Calculated properties

Task: estimate the r2SCAN+rVV10 result for orpiment (As2S3) (P21/c).
Answer: a-axis lattice thermal conductivity at 300 K (r2SCAN, phonon BTE) 2.96 W m⁻¹ K⁻¹, lattice contribution to the thermal conductivity along b at 300 K (Boltzmann transport, r2SCAN meta-GGA) 0.96 W m⁻¹ K⁻¹, c-axis κ_lat at 300 K from first-principles Boltzmann transport (r²SCAN) 6.01 W m⁻¹ K⁻¹, κ-weighted median phonon MFP (r2SCAN, BTE, 300 K) 24.0 nm, r2SCAN-BTE orientationally averaged lattice thermal conductivity at 300 K in the isotopically pure limit 3.43 W m⁻¹ K⁻¹ and four-phonon contribution to the total scattering rate of heat-carrying phonons at 300 K (BTE, r2SCAN) 8.4 %
In the lab, As2S3 (amorphous) shows a thermal conductivity of 0.17 W/(m K) (300 K).

Task: estimate the DFT (r2SCAN) result for ordered ZnTe0.2Se0.8 (#119).
Answer: a-axis lattice thermal conductivity at 300 K (r2SCAN, phonon BTE) 12.89 W m⁻¹ K⁻¹, lattice contribution to the thermal conductivity along b at 300 K (Boltzmann transport, r2SCAN meta-GGA) 12.89 W m⁻¹ K⁻¹, c-axis κ_lat at 300 K from first-principles Boltzmann transport (r²SCAN) 8.62 W m⁻¹ K⁻¹, κ-weighted median phonon MFP (r2SCAN, BTE, 300 K) 112.0 nm, r2SCAN-BTE orientationally averaged lattice thermal conductivity at 300 K in the isotopically pure limit 11.96 W m⁻¹ K⁻¹ and four-phonon contribution to the total scattering rate of heat-carrying phonons at 300 K (BTE, r2SCAN) 15.9 %

Q: What does DFT (r2SCAN) give for TiLaSbO6 (#149)?
A: The a-axis lattice thermal conductivity at 300 K (r2SCAN, phonon BTE) is 5.30 W m⁻¹ K⁻¹, the lattice contribution to the thermal conductivity along b at 300 K (Boltzmann transport, r2SCAN meta-GGA) is 5.30 W m⁻¹ K⁻¹, the c-axis κ_lat at 300 K from first-principles Boltzmann transport (r²SCAN) is 4.28 W m⁻¹ K⁻¹, the κ-weighted median phonon MFP (r2SCAN, BTE, 300 K) is 15.8 nm, the r2SCAN-BTE orientationally averaged lattice thermal conductivity at 300 K in the isotopically pure limit is 4.97 W m⁻¹ K⁻¹ and the four-phonon contribution to the total scattering rate of heat-carrying phonons at 300 K (BTE, r2SCAN) is 4.4 %.

Q: What does DFT (r2SCAN) give for SrSc2O4 (Cmcm)?
A: The a-axis lattice thermal conductivity at 300 K (r2SCAN, phonon BTE) is 11.31 W m⁻¹ K⁻¹, the lattice contribution to the thermal conductivity along b at 300 K (Boltzmann transport, r2SCAN meta-GGA) is 6.94 W m⁻¹ K⁻¹, the c-axis κ_lat at 300 K from first-principles Boltzmann transport (r²SCAN) is 7.86 W m⁻¹ K⁻¹, the κ-weighted median phonon MFP (r2SCAN, BTE, 300 K) is 32.5 nm, the r2SCAN-BTE orientationally averaged lattice thermal conductivity at 300 K in the isotopically pure limit is 8.72 W m⁻¹ K⁻¹ and the four-phonon contribution to the total scattering rate of heat-carrying phonons at 300 K (BTE, r2SCAN) is 5.8 %.

Q: What does DFT (r2SCAN) give for calcium magnesium nitride (#164)?
A: The a-axis lattice thermal conductivity at 300 K (r2SCAN, phonon BTE) is 16.29 W m⁻¹ K⁻¹, the lattice contribution to the thermal conductivity along b at 300 K (Boltzmann transport, r2SCAN meta-GGA) is 16.29 W m⁻¹ K⁻¹, the c-axis κ_lat at 300 K from first-principles Boltzmann transport (r²SCAN) is 12.82 W m⁻¹ K⁻¹, the κ-weighted median phonon MFP (r2SCAN, BTE, 300 K) is 25.9 nm, the r2SCAN-BTE orientationally averaged lattice thermal conductivity at 300 K in the isotopically pure limit is 15.56 W m⁻¹ K⁻¹ and the four-phonon contribution to the total scattering rate of heat-carrying phonons at 300 K (BTE, r2SCAN) is 6.7 %.

Task: estimate the DFT (r2SCAN) result for orthorhombic dysprosium aluminate.
Answer: a-axis lattice thermal conductivity at 300 K (r2SCAN, phonon BTE) 9.68 W m⁻¹ K⁻¹, lattice contribution to the thermal conductivity along b at 300 K (Boltzmann transport, r2SCAN meta-GGA) 12.34 W m⁻¹ K⁻¹, c-axis κ_lat at 300 K from first-principles Boltzmann transport (r²SCAN) 11.86 W m⁻¹ K⁻¹, κ-weighted median phonon MFP (r2SCAN, BTE, 300 K) 91.8 nm, r2SCAN-BTE orientationally averaged lattice thermal conductivity at 300 K in the isotopically pure limit 11.38 W m⁻¹ K⁻¹ and four-phonon contribution to the total scattering rate of heat-carrying phonons at 300 K (BTE, r2SCAN) 4.9 %

Q: What does DFT (r2SCAN) give for DySbO4 (P-1)?
A: The a-axis lattice thermal conductivity at 300 K (r2SCAN, phonon BTE) is 6.01 W m⁻¹ K⁻¹, the lattice contribution to the thermal conductivity along b at 300 K (Boltzmann transport, r2SCAN meta-GGA) is 5.67 W m⁻¹ K⁻¹, the c-axis κ_lat at 300 K from first-principles Boltzmann transport (r²SCAN) is 4.01 W m⁻¹ K⁻¹, the κ-weighted median phonon MFP (r2SCAN, BTE, 300 K) is 50.2 nm, the r2SCAN-BTE orientationally averaged lattice thermal conductivity at 300 K in the isotopically pure limit is 5.29 W m⁻¹ K⁻¹ and the four-phonon contribution to the total scattering rate of heat-carrying phonons at 300 K (BTE, r2SCAN) is 6.0 %.

Task: estimate the DFT (r2SCAN) result for MgZn2Se3 (Cc).
Answer: a-axis lattice thermal conductivity at 300 K (r2SCAN, phonon BTE) 12.02 W m⁻¹ K⁻¹, lattice contribution to the thermal conductivity along b at 300 K (Boltzmann transport, r2SCAN meta-GGA) 10.68 W m⁻¹ K⁻¹, c-axis κ_lat at 300 K from first-principles Boltzmann transport (r²SCAN) 11.95 W m⁻¹ K⁻¹, κ-weighted median phonon MFP (r2SCAN, BTE, 300 K) 157.1 nm, r2SCAN-BTE orientationally averaged lattice thermal conductivity at 300 K in the isotopically pure limit 11.89 W m⁻¹ K⁻¹ and four-phonon contribution to the total scattering rate of heat-carrying phonons at 300 K (BTE, r2SCAN) 13.8 %
Measurements on MgZn2Se3 (alloy, P63mc) find a thermal conductivity of 2.287 W/(m K) (295 K, photopyroelectric calorimetry).

Q: What does r2SCAN+rVV10 give for ZnAlSbTe (R3m)?
A: The a-axis lattice thermal conductivity at 300 K (r2SCAN, phonon BTE) is 16.90 W m⁻¹ K⁻¹, the lattice contribution to the thermal conductivity along b at 300 K (Boltzmann transport, r2SCAN meta-GGA) is 16.90 W m⁻¹ K⁻¹, the c-axis κ_lat at 300 K from first-principles Boltzmann transport (r²SCAN) is 15.71 W m⁻¹ K⁻¹, the κ-weighted median phonon MFP (r2SCAN, BTE, 300 K) is 100.5 nm, the r2SCAN-BTE orientationally averaged lattice thermal conductivity at 300 K in the isotopically pure limit is 17.10 W m⁻¹ K⁻¹ and the four-phonon contribution to the total scattering rate of heat-carrying phonons at 300 K (BTE, r2SCAN) is 15.8 %.

Q: What does DFT (r2SCAN) give for strontium metavanadate (#62)?
A: The a-axis lattice thermal conductivity at 300 K (r2SCAN, phonon BTE) is 2.30 W m⁻¹ K⁻¹, the lattice contribution to the thermal conductivity along b at 300 K (Boltzmann transport, r2SCAN meta-GGA) is 6.58 W m⁻¹ K⁻¹, the c-axis κ_lat at 300 K from first-principles Boltzmann transport (r²SCAN) is 1.75 W m⁻¹ K⁻¹, the κ-weighted median phonon MFP (r2SCAN, BTE, 300 K) is 12.2 nm, the r2SCAN-BTE orientationally averaged lattice thermal conductivity at 300 K in the isotopically pure limit is 3.56 W m⁻¹ K⁻¹ and the four-phonon contribution to the total scattering rate of heat-carrying phonons at 300 K (BTE, r2SCAN) is 6.3 %.

Q: What does r2SCAN+rVV10 give for orthorhombic magnesium germanium nitride?
A: The a-axis lattice thermal conductivity at 300 K (r2SCAN, phonon BTE) is 63.21 W m⁻¹ K⁻¹, the lattice contribution to the thermal conductivity along b at 300 K (Boltzmann transport, r2SCAN meta-GGA) is 67.02 W m⁻¹ K⁻¹, the c-axis κ_lat at 300 K from first-principles Boltzmann transport (r²SCAN) is 68.78 W m⁻¹ K⁻¹, the κ-weighted median phonon MFP (r2SCAN, BTE, 300 K) is 283.4 nm, the r2SCAN-BTE orientationally averaged lattice thermal conductivity at 300 K in the isotopically pure limit is 73.41 W m⁻¹ K⁻¹ and the four-phonon contribution to the total scattering rate of heat-carrying phonons at 300 K (BTE, r2SCAN) is 1.9 %.

Task: estimate the DFT (r2SCAN) result for LuSnSbO6 (P312).
Answer: a-axis lattice thermal conductivity at 300 K (r2SCAN, phonon BTE) 15.34 W m⁻¹ K⁻¹, lattice contribution to the thermal conductivity along b at 300 K (Boltzmann transport, r2SCAN meta-GGA) 15.34 W m⁻¹ K⁻¹, c-axis κ_lat at 300 K from first-principles Boltzmann transport (r²SCAN) 12.85 W m⁻¹ K⁻¹, κ-weighted median phonon MFP (r2SCAN, BTE, 300 K) 77.2 nm, r2SCAN-BTE orientationally averaged lattice thermal conductivity at 300 K in the isotopically pure limit 14.64 W m⁻¹ K⁻¹ and four-phonon contribution to the total scattering rate of heat-carrying phonons at 300 K (BTE, r2SCAN) 3.0 %

Q: What does DFT (r2SCAN) give for SrLi2GeS4 (#121)?
A: The a-axis lattice thermal conductivity at 300 K (r2SCAN, phonon BTE) is 3.57 W m⁻¹ K⁻¹, the lattice contribution to the thermal conductivity along b at 300 K (Boltzmann transport, r2SCAN meta-GGA) is 3.57 W m⁻¹ K⁻¹, the c-axis κ_lat at 300 K from first-principles Boltzmann transport (r²SCAN) is 2.83 W m⁻¹ K⁻¹, the κ-weighted median phonon MFP (r2SCAN, BTE, 300 K) is 20.8 nm, the r2SCAN-BTE orientationally averaged lattice thermal conductivity at 300 K in the isotopically pure limit is 3.37 W m⁻¹ K⁻¹ and the four-phonon contribution to the total scattering rate of heat-carrying phonons at 300 K (BTE, r2SCAN) is 7.2 %.

Task: estimate the DFT (r2SCAN) result for GaCd2AgO4 (#121) (remark: without scattering by electrons).
Answer: a-axis lattice thermal conductivity at 300 K (r2SCAN, phonon BTE) 1.24 W m⁻¹ K⁻¹, lattice contribution to the thermal conductivity along b at 300 K (Boltzmann transport, r2SCAN meta-GGA) 1.24 W m⁻¹ K⁻¹, c-axis κ_lat at 300 K from first-principles Boltzmann transport (r²SCAN) 1.07 W m⁻¹ K⁻¹, r2SCAN-BTE orientationally averaged lattice thermal conductivity at 300 K in the isotopically pure limit 1.19 W m⁻¹ K⁻¹ and highest principal lattice thermal conductivity (LTC) at 300 K from an r2SCAN phonon BTE calculation 1.24 W m⁻¹ K⁻¹

Q: What does DFT (r2SCAN) give for Cd2GeS4 (#121)?
A: The a-axis lattice thermal conductivity at 300 K (r2SCAN, phonon BTE) is 3.61 W m⁻¹ K⁻¹, the lattice contribution to the thermal conductivity along b at 300 K (Boltzmann transport, r2SCAN meta-GGA) is 3.61 W m⁻¹ K⁻¹, the c-axis κ_lat at 300 K from first-principles Boltzmann transport (r²SCAN) is 5.46 W m⁻¹ K⁻¹, the κ-weighted median phonon MFP (r2SCAN, BTE, 300 K) is 85.4 nm, the r2SCAN-BTE orientationally averaged lattice thermal conductivity at 300 K in the isotopically pure limit is 4.30 W m⁻¹ K⁻¹ and the four-phonon contribution to the total scattering rate of heat-carrying phonons at 300 K (BTE, r2SCAN) is 20.7 %.

Task: estimate the DFT (r2SCAN) result for stannite silver zinc tin sulfide.
Answer: a-axis lattice thermal conductivity at 300 K (r2SCAN, phonon BTE) 1.60 W m⁻¹ K⁻¹, lattice contribution to the thermal conductivity along b at 300 K (Boltzmann transport, r2SCAN meta-GGA) 1.60 W m⁻¹ K⁻¹, c-axis κ_lat at 300 K from first-principles Boltzmann transport (r²SCAN) 0.87 W m⁻¹ K⁻¹, κ-weighted median phonon MFP (r2SCAN, BTE, 300 K) 7.4 nm, r2SCAN-BTE orientationally averaged lattice thermal conductivity at 300 K in the isotopically pure limit 1.37 W m⁻¹ K⁻¹ and four-phonon contribution to the total scattering rate of heat-carrying phonons at 300 K (BTE, r2SCAN) 31.0 %

Q: What does DFT (r2SCAN) give for InRbO2 (#166)?
A: The a-axis lattice thermal conductivity at 300 K (r2SCAN, phonon BTE) is 9.25 W m⁻¹ K⁻¹, the lattice contribution to the thermal conductivity along b at 300 K (Boltzmann transport, r2SCAN meta-GGA) is 9.25 W m⁻¹ K⁻¹, the c-axis κ_lat at 300 K from first-principles Boltzmann transport (r²SCAN) is 5.77 W m⁻¹ K⁻¹, the κ-weighted median phonon MFP (r2SCAN, BTE, 300 K) is 17.8 nm, the r2SCAN-BTE orientationally averaged lattice thermal conductivity at 300 K in the isotopically pure limit is 8.15 W m⁻¹ K⁻¹ and the four-phonon contribution to the total scattering rate of heat-carrying phonons at 300 K (BTE, r2SCAN) is 10.8 %.

Task: estimate the DFT (r2SCAN) result for Mg2Ge3O8 (#12).
Answer: a-axis lattice thermal conductivity at 300 K (r2SCAN, phonon BTE) 14.44 W m⁻¹ K⁻¹, lattice contribution to the thermal conductivity along b at 300 K (Boltzmann transport, r2SCAN meta-GGA) 18.50 W m⁻¹ K⁻¹, c-axis κ_lat at 300 K from first-principles Boltzmann transport (r²SCAN) 24.26 W m⁻¹ K⁻¹, κ-weighted median phonon MFP (r2SCAN, BTE, 300 K) 82.4 nm, r2SCAN-BTE orientationally averaged lattice thermal conductivity at 300 K in the isotopically pure limit 19.46 W m⁻¹ K⁻¹ and four-phonon contribution to the total scattering rate of heat-carrying phonons at 300 K (BTE, r2SCAN) 2.5 %

Q: What does DFT (r2SCAN) give for LiNbO3-type lithium tantalate?
A: The a-axis lattice thermal conductivity at 300 K (r2SCAN, phonon BTE) is 5.92 W m⁻¹ K⁻¹, the lattice contribution to the thermal conductivity along b at 300 K (Boltzmann transport, r2SCAN meta-GGA) is 5.92 W m⁻¹ K⁻¹, the c-axis κ_lat at 300 K from first-principles Boltzmann transport (r²SCAN) is 8.28 W m⁻¹ K⁻¹, the κ-weighted median phonon MFP (r2SCAN, BTE, 300 K) is 20.2 nm, the r2SCAN-BTE orientationally averaged lattice thermal conductivity at 300 K in the isotopically pure limit is 6.72 W m⁻¹ K⁻¹ and the four-phonon contribution to the total scattering rate of heat-carrying phonons at 300 K (BTE, r2SCAN) is 7.0 %.
As measured, it has a thermal conductivity of 4.4 W/(m K) (trigonal) and a thermal conductivity of 4.4 W/(m K) (298 K).

Task: estimate the DFT (r2SCAN) result for CaGaO(BO3) (Ccc2).
Answer: a-axis lattice thermal conductivity at 300 K (r2SCAN, phonon BTE) 3.16 W m⁻¹ K⁻¹, lattice contribution to the thermal conductivity along b at 300 K (Boltzmann transport, r2SCAN meta-GGA) 2.90 W m⁻¹ K⁻¹, c-axis κ_lat at 300 K from first-principles Boltzmann transport (r²SCAN) 3.90 W m⁻¹ K⁻¹, κ-weighted median phonon MFP (r2SCAN, BTE, 300 K) 34.0 nm, r2SCAN-BTE orientationally averaged lattice thermal conductivity at 300 K in the isotopically pure limit 3.34 W m⁻¹ K⁻¹ and four-phonon contribution to the total scattering rate of heat-carrying phonons at 300 K (BTE, r2SCAN) 18.9 %

Q: What does DFT (r2SCAN) give for ε-VO(PO4) (Cc)?
A: The a-axis lattice thermal conductivity at 300 K (r2SCAN, phonon BTE) is 7.98 W m⁻¹ K⁻¹, the lattice contribution to the thermal conductivity along b at 300 K (Boltzmann transport, r2SCAN meta-GGA) is 3.57 W m⁻¹ K⁻¹, the c-axis κ_lat at 300 K from first-principles Boltzmann transport (r²SCAN) is 6.90 W m⁻¹ K⁻¹, the κ-weighted median phonon MFP (r2SCAN, BTE, 300 K) is 21.6 nm, the r2SCAN-BTE orientationally averaged lattice thermal conductivity at 300 K in the isotopically pure limit is 5.36 W m⁻¹ K⁻¹ and the four-phonon contribution to the total scattering rate of heat-carrying phonons at 300 K (BTE, r2SCAN) is 15.2 %.

Q: What does DFT (r2SCAN) give for CaIn2P2 (P63/mmc)?
A: The a-axis lattice thermal conductivity at 300 K (r2SCAN, phonon BTE) is 6.31 W m⁻¹ K⁻¹, the lattice contribution to the thermal conductivity along b at 300 K (Boltzmann transport, r2SCAN meta-GGA) is 6.31 W m⁻¹ K⁻¹, the c-axis κ_lat at 300 K from first-principles Boltzmann transport (r²SCAN) is 5.43 W m⁻¹ K⁻¹, the κ-weighted median phonon MFP (r2SCAN, BTE, 300 K) is 77.4 nm, the r2SCAN-BTE orientationally averaged lattice thermal conductivity at 300 K in the isotopically pure limit is 6.04 W m⁻¹ K⁻¹ and the four-phonon contribution to the total scattering rate of heat-carrying phonons at 300 K (BTE, r2SCAN) is 5.1 %.

Q: What does DFT (r2SCAN) give for magnesium orthogermanate (#12)?
A: The a-axis lattice thermal conductivity at 300 K (r2SCAN, phonon BTE) is 11.10 W m⁻¹ K⁻¹, the lattice contribution to the thermal conductivity along b at 300 K (Boltzmann transport, r2SCAN meta-GGA) is 12.15 W m⁻¹ K⁻¹, the c-axis κ_lat at 300 K from first-principles Boltzmann transport (r²SCAN) is 13.04 W m⁻¹ K⁻¹, the κ-weighted median phonon MFP (r2SCAN, BTE, 300 K) is 59.8 nm, the r2SCAN-BTE orientationally averaged lattice thermal conductivity at 300 K in the isotopically pure limit is 12.74 W m⁻¹ K⁻¹ and the four-phonon contribution to the total scattering rate of heat-carrying phonons at 300 K (BTE, r2SCAN) is 5.5 %.

Task: estimate the r2SCAN+rVV10 result for InRb2Ge4As7 (#8) (remark: without scattering by electrons).
Answer: a-axis lattice thermal conductivity at 300 K (r2SCAN, phonon BTE) 0.38 W m⁻¹ K⁻¹, lattice contribution to the thermal conductivity along b at 300 K (Boltzmann transport, r2SCAN meta-GGA) 3.28 W m⁻¹ K⁻¹, c-axis κ_lat at 300 K from first-principles Boltzmann transport (r²SCAN) 0.93 W m⁻¹ K⁻¹, r2SCAN-BTE orientationally averaged lattice thermal conductivity at 300 K in the isotopically pure limit 1.56 W m⁻¹ K⁻¹ and highest principal lattice thermal conductivity (LTC) at 300 K from an r2SCAN phonon BTE calculation 3.28 W m⁻¹ K⁻¹